Compound  Symmetry  Case  Method  Remark  Result  experimental value
1T-ferrous chloride  No. 164  -  rev-vdW-DF2  -  net spin moment 1.33 μ_B/atom  FeCl2 (R-3m): saturation moment per atom 1.467 μB (single crystal, in a saturating field, 4.2 K, saturation magnetisation above the metamagnetic transition)
MgCdZn$_2$O$_4$  No. 38  under +1.5% shear between [001] and [010]  PET-OMat-S (machine-learned potential)  -  energy relative to the unstrained structure 0.224 meV atom⁻¹; shear stress σ$_s$ 0.307 GPa  -
beta-NiZn  No. 221  same cell size and shape as NiMn  DFT (PBEsol)  -  mean density of states in a window of roughly ±0.2 eV centred on E$_F$ 0.589 states/eV per atom; average band velocity magnitude at E$_F$ 4.556 10⁵ m/s; max. atomic spin moment m$_s$ 0.000 μB; direction-averaged ω$_p$ 6.109 eV; ⟨ρλ⟩ (orientational average) 7.472 10⁻¹⁶ Ω m²  -
MgCd$_2$SeTe$_2$  No. 8  +1.5% [010] uniaxial strain  DFT (PBEsol)  -  lowest q = 0 optical phonon frequency ν$_{opt}$ (minus sign if imaginary) 39.14 cm⁻¹  -
K$_2$BrI  No. 123  -  DFT (PBEsol)  -  lowest q = 0 optical phonon frequency ν$_{opt}$ (minus sign if imaginary) 33.60 cm⁻¹; mean electronic dielectric constant ε$_∞$ 2.775  -
orthorhombic palladium monosilicide  -  -  DFT (r2SCAN)  doubtful: it includes the strain energy of another functional's geometry  ΔE$_f$ -0.50 eV atom⁻¹  formation enthalpy -57.8 kJ/mol, or -0.3 eV/atom
NaCl-type sodium iodide  -  -  DFT (PBE)  -  mean electronic dielectric constant ε$_∞$ 3.342; directionally averaged long-wavelength refractive index 1.828; optical anisotropy Δn (n$_e$ − n$_o$) 0.000  electronic permittivity 2.91 (NaCl type), refractive index 1.774 (cubic, at 589 nm)
ZnGaPS  No. 160  -1.5% biaxial strain parallel to (0001)  HSE06@PBE  -  computed E$_g$^dir 2.781 eV  -
platinum disulfide (PtS$_2$)  No. 164  -1.5% strain along the [11$\bar{2}$0] axis, no transverse cell relaxation  GFN1-xTB (tight binding)  without LO-TO splitting  top zone-centre optical mode 344 cm⁻¹  PtS2 (P-3m1): highest zone-centre phonon 343 cm⁻¹ (film, Raman)
In3Sb2As  I-4m2  -  DFT (PBE)  -  computed E$_g$ 0.00 eV  -
lanthanum scandate (LaScO$_3$)  No. 156  -  RPBE  -  electron band mass 1.06 m0  -
Hf5ZrC2N4  P-3m1  -  PW91  -  mean density of states in a window of roughly ±0.4 eV centred on E$_F$ 0.263 states/eV per atom  -
Fe$_3$NiB$_2$  No. 42  +2% biaxial strain parallel to (001)  DFT (r2SCAN)  -  net spin moment 1.17 μ_B/atom  -
lithium niobate (LiNbO$_3$)  No. 12  -  DFT (PBEsol)  -  directional harmonic mean hole mass ⟨1/m$_h$*⟩⁻¹ 1.483 m0  -
NiCuAl2  Cm  on the lattice of AgCuAl2  LAK  -  mean density of states in a window of roughly ±0.2 eV centred on E$_F$ 0.279 states/eV per atom; average band velocity magnitude at E$_F$ 7.326 10⁵ m/s  -
MnBi2S4  -  sheet, -1% biaxial strain in its plane  AM05  -  net spin moment 0.71 μ_B/atom  -